Task: estimate the LDA result for TiPt2Ni [P4/mmm] (on the lattice of ZrPt2Ni).
Answer: D(E) averaged from about 0.2 eV below to about 0.2 eV above E_F 0.464 states/eV per atom, average v_F 2.215 10⁵ m/s and largest single-site spin moment (m_max) 0.000 Bohr magnetons

Task: estimate the WC result for L12 GeMn3 [Pm-3m] (uniaxial strain ∥ [001]: +2.4%).
Answer: D(E) averaged from about 0.2 eV below to about 0.2 eV above E_F 1.143 states/eV per atom, average v_F 1.377 10⁵ m/s, spin polarization near E_F -52.40 % and largest single-site spin moment (m_max) 2.349 Bohr magnetons
When unstrained GeMn3 (Pm-3m) is measured, the ordered moment is 0.87 μB (powder, for Mn, saturation magnetisation per Mn).

Task: estimate the GGA-PBEsol result for Sc2Rh6B [Fm-3m].
Answer: D(E) averaged from about 0.2 eV below to about 0.2 eV above E_F 0.605 states/eV per atom, VRH shear modulus G 103.5 GPa, Hill-averaged Young's modulus 268.5 GPa, second-order elastic constant C11 339.9 GPa, second-order elastic constant C12 161.0 GPa and second-order elastic constant C44 114.1 GPa

Task: estimate the GGA-PBEsol result for Ag2TeY2 [P-6m2] (constrained to the Y2Cu2Te lattice).
Answer: D(E) averaged from about 0.2 eV below to about 0.2 eV above E_F 0.546 states/eV per atom

Task: estimate the r²SCAN result for CoMn2Zn [P4mm] (external pressure of 10 GPa).
Answer: D(E) averaged from about 0.2 eV below to about 0.2 eV above E_F 0.696 states/eV per atom, average v_F 2.190 10⁵ m/s, spin polarization near E_F 39.89 % and largest single-site spin moment (m_max) 3.305 Bohr magnetons

Q: What does GGA-PBEsol give for AlC2Ti5 [P-6m2] (constrained to the Zr5AlC2 lattice)?
A: The D(E) averaged from about 0.2 eV below to about 0.2 eV above E_F is 0.848 states/eV per atom.

Task: estimate the HSEsol+SOC result for In4N3P [P3m1].
Answer: D(E) averaged from about 0.2 eV below to about 0.2 eV above E_F 0.064 states/eV per atom

Task: estimate the WC result for PdRu5Si4 [P4/mmm] (constrained to the Ru5GeSi4 lattice).
Answer: D(E) averaged from about 0.2 eV below to about 0.2 eV above E_F 0.685 states/eV per atom

Task: estimate the HSE result for IrNiW2 [P4/mmm].
Answer: D(E) averaged from about 0.2 eV below to about 0.2 eV above E_F 0.484 states/eV per atom and average v_F 6.614 10⁵ m/s

Q: What does HSE give for Nb5Zn [P-62m] (constrained to the Zr5Zn lattice)?
A: The D(E) averaged from about 0.2 eV below to about 0.2 eV above E_F is 0.980 states/eV per atom.

Task: estimate the mBEEF result for Cu2InPt [I-4m2].
Answer: D(E) averaged from about 0.2 eV below to about 0.2 eV above E_F 0.313 states/eV per atom and average v_F 8.811 10⁵ m/s

Task: estimate the LDA result for IrSr2 [Fm-3m].
Answer: D(E) averaged from about 0.2 eV below to about 0.2 eV above E_F 0.855 states/eV per atom, average v_F 3.700 10⁵ m/s, VRH shear modulus G 18.99 GPa, Hill-averaged Young's modulus 50.30 GPa, second-order elastic constant C11 100.3 GPa and second-order elastic constant C12 21.50 GPa

Task: estimate the HISS result for MnPbSc [P6_3/mmc].
Answer: D(E) averaged from about 0.2 eV below to about 0.2 eV above E_F 0.455 states/eV per atom, spin polarization near E_F -32.68 % and largest single-site spin moment (m_max) 4.612 Bohr magnetons

Task: estimate the r²SCAN result for NbNi2 [Fd-3m].
Answer: D(E) averaged from about 0.2 eV below to about 0.2 eV above E_F 1.672 states/eV per atom

Q: What does r²SCAN give for Hf3NbCN3 [Immm] (on the lattice of Hf3ZrCN3)?
A: The D(E) averaged from about 0.2 eV below to about 0.2 eV above E_F is 0.284 states/eV per atom.

Q: What does optB88-vdW give for PtTa [Pmma]?
A: The D(E) averaged from about 0.2 eV below to about 0.2 eV above E_F is 0.843 states/eV per atom and the average v_F is 3.870 10⁵ m/s.

Task: estimate the rVV10 result for Hf2SSe [Imma].
Answer: D(E) averaged from about 0.2 eV below to about 0.2 eV above E_F 0.389 states/eV per atom

Task: estimate the HISS result for AgPt4 [R-3m].
Answer: D(E) averaged from about 0.2 eV below to about 0.2 eV above E_F 0.711 states/eV per atom

Task: estimate the LDA result for NiSn [P6_3/mmc].
Answer: D(E) averaged from about 0.2 eV below to about 0.2 eV above E_F 0.509 states/eV per atom and average v_F 7.083 10⁵ m/s

Task: estimate the r²SCAN result for PdZn3 [Cmcm].
Answer: D(E) averaged from about 0.2 eV below to about 0.2 eV above E_F 0.302 states/eV per atom

Q: What does OFR2 give for ZrSnSe3Te [P3m1]?
A: The D(E) averaged from about 0.2 eV below to about 0.2 eV above E_F is 0.195 states/eV per atom.

Q: What does HSE give for In2Pd [R-3m]?
A: The D(E) averaged from about 0.2 eV below to about 0.2 eV above E_F is 0.322 states/eV per atom and the average v_F is 10.45 10⁵ m/s.

Q: What does LDA give for AgBaSi [P6_3/mmc] (constrained to the BaCuSi lattice)?
A: The D(E) averaged from about 0.2 eV below to about 0.2 eV above E_F is 0.603 states/eV per atom.

Q: What does HSE give for Ir5Mo [Cmmm] (external pressure of 4 GPa)?
A: The D(E) averaged from about 0.2 eV below to about 0.2 eV above E_F is 0.487 states/eV per atom.